With PBE+D3(BJ), we obtain for the (001) facet of low cristobalite (silicon dioxide) (15.8-Å-thick slab) (remark: doubtful: it includes the strain energy of another functional's geometry) a surface energy of 2.09 J/m2. When SiO2 (phase not stated) is measured, the mean surface energy is 0.287 J/m².

With PBE+D3, we obtain for the (010) surface of Cd2SnO4 in Pbam (5.0 Å film) an ionization potential of 5.67 eV.

With EAM (force field), we obtain for NiAl5 intermetallic in P2/m, no. 10 a bulk modulus of 97 GPa.

With HSE06, we obtain for gallium(II) sulfide (GaS) in R-3m, no. 166 a calculated widest gap near the Fermi level of 2.435 eV and a calculated gap between filled and empty levels of 2.435 eV. When GaS (3-layer polytype, R-3m) is measured, the band gap is 2.55 eV (film, room-temperature photoluminescence).

Calculations on the (101) facet of cobalt platinum silicide CoPtSi4 in P4/mmm, no. 123 (9.6-Å-thick slab) with LDA yield a density of states within about 0.2 eV of the Fermi level of 0.206 states/eV per atom.

Calculations on the (0001) facet of CrSi2-type tantalum digermanide (9.1-Å-thick slab) with PBE yield a surface energy of 1.73 J/m2.

With r2SCAN, we obtain for the neutral C vacancy (next to 4 Nb and 2 Ta) in tantalum niobium carbide TaNbC2 in Pmma, no. 51 (32-site supercell) a density of states within about 0.4 eV of the Fermi level of 0.372 states/eV per atom.

With PBEsol, we obtain for the (110) facet of NaCl-type barium monoxide (5.9-Å-thick slab) an ionization potential of 2.53 eV. In experiments on BaO (Fm-3m), the ionisation energy is 5 eV (photoemission threshold).

Calculations on MnP-type nickel germanide with PBE (remark: doubtful: it includes the strain energy of another functional's geometry) yield a formation energy of -0.28 eV/atom.

With PBEsol, we obtain for substitutional As on the Ge site (site 3 of 4) in Ge2Si5 in Cm, no. 8 (25% As substitution) a lattice constant a of 12.91 Å, a lattice constant b of 3.919 Å, a lattice constant c of 11.54 Å, a mean distance from the doped site to its 4 nearest neighbours of 2.422 Å and a change in volume per atom of -0.436 %.

Calculations on CoSO in P3m1, no. 156 with PBEsol yield a density of states within about 0.2 eV of the Fermi level of 0.985 states/eV per atom and a mean Fermi velocity of 1.952 10⁵ m/s.

With revTPSS, we obtain for the (111) surface of diamond cubic Si in Fd-3m (6.3 Å film, hydrogen-capped) a calculated band gap of 1.45 eV. As measured, bulk Si (diamond cubic, Fd-3m) has a band gap of 1.1 eV.

With EAM (force field), we obtain for Pd2Au3Ag in C2/m a lowest optical phonon at the zone centre (negative if imaginary) of 67.03 cm⁻¹.

Calculations on the (100) facet of gallium aluminum phosphide Ga2AlP3 in I-4m2, no. 119 (5.8-Å-thick slab) with HSE06@PBE yield an electron affinity of 4.87 eV.

Calculations on β-diniobium nitride in P-31m, no. 162 with r2SCAN yield a density of states within about 0.4 eV of the Fermi level of 0.381 states/eV per atom.

With PET-MAD-S 1.6+D3(BJ) (machine-learned potential), we obtain for the neutral S vacancy (site 5 of 7) in W4SeS7 in Cm, no. 8 (24-atom supercell, elemental reference states) a formation energy of 3.77 eV.

With r2SCAN, we obtain for substitutional Cd on the Al site in chalcopyrite silver aluminium sulfide (1 out of 8) a lattice constant a of 5.727 Å, a lattice constant c of 10.51 Å, a mean distance from the doped site to its 4 nearest neighbours of 2.509 Å and a change in volume per atom of 1.794 %.

With PBE, we obtain for the (010) facet of Ni2GeSi in Pmn21, no. 31 (16.0-Å-thick slab) a mean distance to the nearest neighbour of 2.327 Å, a distance between the film's outermost nuclei of 15.23 Å and a shortest distance between two atoms of 2.265 Å.

Calculations on the (100) facet of SnGeSi in C2/m, no. 12 (12.4 Å slab, dangling bonds saturated with H) with HSE06 yield a calculated smallest direct gap of 1.380 eV.

With AM05, we obtain for a neutral native Ga interstitial in lithium gallium aluminum germanide Li2GaAlGe2 in R3m, no. 160 (24-atom supercell, elemental reference states) (remark: doubtful: it includes the strain energy of another functional's geometry) a formation energy of 1.05 eV.

With PET-MAD-S 1.6 (machine-learned potential), we obtain for zinc blende cuprous chloride in F-43m, no. 216 a volume of 19.1 Å³/atom. Experiment gives CuCl (F-43m) a volume of 19.90 Å³/atom (diffraction).

Calculations on the (100) facet of PtCuAl4 intermetallic in I422, no. 97 (12.3-Å-thick slab) with PBE yield a density of states within about 0.2 eV of the Fermi level of 0.428 states/eV per atom.

Calculations on La3GaBr3 in Pm-3m with PBEsol yield a density of states within about 0.4 eV of the Fermi level of 0.351 states/eV per atom.

Calculations on CoB in Pnma with PBE (remark: doubtful) yield a density of states within about 0.2 eV of the Fermi level of 0.173 states/eV per atom.

Calculations on the (0001) facet of hcp aluminum in P63/mmc, no. 194 (4.7-Å-thick slab) with MS2 (remark: doubtful) yield a density of states within about 0.2 eV of the Fermi level of 0.600 states/eV per atom.

Calculations on the (010) facet of scotlandite (lead(II) sulfite) (10.6-Å-thick slab) with PBE yield an ionization potential of 6.04 eV.

With PBEsol, we obtain for a neutral In-on-As antisite defect in InAl2P2As in P3m1, no. 156 (54-atom supercell, elemental reference states) (remark: doubtful) a formation energy of 3.17 eV.

Calculations on the (001) surface of FeTaO4 in P21/c (7.6 Å film) with MACE-MPA-0 (machine-learned potential) (remark: not the ground state) yield a surface energy of 1.12 J/m2.

With r2SCAN, we obtain for Ge5C3 in P-43m, no. 215 a longitudinal speed of sound in a polycrystal of 6.989 km/s, a transverse speed of sound in a polycrystal of 4.330 km/s and an elastic Debye temperature of 584.7 K.

Calculations on the (100) facet of lithium tetraselenophosphate (Li3PSe4) in I-42m, no. 121 (8.9-Å-thick slab) with RPBE+D3 (remark: doubtful: it includes the strain energy of another functional's geometry) yield a surface energy of 0.52 J/m2.

With r2SCAN+D4, we obtain for the neutral Te vacancy (site 1 of 3) in zinc cadmium telluride ZnCd5Te6 in P31m, no. 157 (36-atom supercell, elemental reference states) (remark: doubtful: it includes the strain energy of another functional's geometry) a formation energy of 2.68 eV.

Calculations on the (100) facet of ruthenium cobalt silicide RuCoSi2 in P21, no. 4 (13.7-Å-thick slab) with PBEsol yield a magnetic moment of 0.07 μB/atom.